First-principles data

| compound | space group | case | experiment | functional | remark | result |
|---|---|---|---|---|---|---|
| dhcp Al | P63/mmc | at 6 GPa | - | optB88-vdW | without LO-TO splitting | highest-frequency Γ mode without LO–TO splitting 325 cm^-1 |
| In3P2As | P3m1 | - | - | GFN1-xTB (tight binding) | - | stiffness matrix element C44 17.88 GPa |
| Al2CoRu | Fm-3m, #225 | - | - | MACE-MPA-0 (machine-learned potential) | - | atomic volume 12.6 Å^3/atom |
| MgO6Sn3Zn2 | Pm, #6 | biaxial ε∥ = -1%, (001) plane | - | MACE-MPA-0+D3(BJ) (machine-learned potential) | - | atomic volume 15.0 Å^3/atom |
| CoGe2Pd | Pmn21, #31 | +3% uniaxial deformation along [100] | - | PBEsol | - | atomic volume 14.3 Å^3/atom |
| Co2TaTi | P4/mmm, #123 | - | - | EAM (force field) | without LO-TO splitting | highest-frequency Γ mode without LO–TO splitting 290 cm^-1 |
| MnRhTi2 | P4/mmm, #123 | - | - | PET-OMat-S (machine-learned potential) | without LO-TO splitting | highest-frequency Γ mode without LO–TO splitting 357 cm^-1 |
| ordered In0.5Ga0.5N | R3m, #160 | - | - | PBEsol | - | lattice constant a 3.350 Å; c-axis length 16.55 Å; D_calc 6.583 g/cc; average nearest-neighbor distance 1.992 Å; min. In–1NN distance 2.106 Å; maximum distance from In to its first-shell neighbors 2.167 Å |
| Ag6SnZn | Pmm2, #25 | biaxial ε∥ = +1.2%, (100) plane | - | PBEsol | - | atomic volume 17.3 Å^3/atom |
| Hf5N5O2 | C2/m, #12 | uniaxial ε_[010] = -1.5%, ε⊥ = 0 | - | LDA | - | near-Fermi-level density of states (DOS, window half-width ≈ 0.4 eV) 0.117 states/eV per atom |
| Co6Ge6Mg | P6/mmm, #191 | - | volume 13.27 Å³/atom (diffraction) | PET-OMat-S (machine-learned potential) | - | atomic volume 13.2 Å^3/atom |
| CrMo6N8W | Pm, #6 | biaxial ε∥ = -2%, (001) plane | - | LDA | - | maximum distance from N to its first-shell neighbors 2.196 Å; out-of-plane strain normal to (001) 1.144 % |